vdW-DF2 gives CuN3 [I41/a] a volume of 16 Å³/atom.

optB86b-vdW gives C14 LaOs2 a volume of 19 Å³/atom. Measurements on LaOs2 (Fd-3m) find a volume of 19.29 Å³/atom (diffraction).

HSE06 hybrid DFT gives orthorhombic Bi2Fe4O9 [Pbam] a volume of 14 Å³/atom. Measurements on Bi2Fe4O9 (Pbam) find a volume of 13.43 Å³/atom (diffraction).

vdW-DF2 predicts that monoclinic LaPO4 has a volume of 14 Å³/atom. As measured, it has a volume of 12.79 Å³/atom (diffraction).

GGA-PBE predicts that vaesite (NiS2) has a volume of 15 Å³/atom. In experiments on it, the volume is 15.32 Å³/atom (295 K, diffraction).

HSE06+D3 gives hexagonal Ti5Ge3 [P63/mcm] a volume of 15 Å³/atom. In the lab, Ti5Ge3 (P63/mcm) shows a volume of 16.06 Å³/atom (diffraction).

vdW-DF3-opt2 gives LBO (LiB3O5) [Pna21] a volume of 9 Å³/atom. When it is measured, the volume is 8.91 Å³/atom (273 K, diffraction).

BLYP gives AlB2-type UB2 a volume of 12 Å³/atom. Experimentally, UB2 (P6/mmm) has a volume of 11.28 Å³/atom (diffraction).

HSEsol gives rhombohedral WCl6 [R-3] a volume of 28 Å³/atom. In experiments on it, the volume is 25.50 Å³/atom (diffraction).

RPBE gives iridarsenite (IrAs2) [P21/c] a volume of 18 Å³/atom. As measured, it has a volume of 17.34 Å³/atom (diffraction).

revPBE+D3 predicts that D03 Fe3Ga has a volume of 12 Å³/atom. As measured, Fe3Ga (Pm-3m) has a volume of 12.67 Å³/atom (diffraction).

BEEF-vdW gives macedonite (PbTiO3) a volume of 14 Å³/atom. As measured, PbTiO3 (P4mm) has a volume of 12.68 Å³/atom (298 K, diffraction).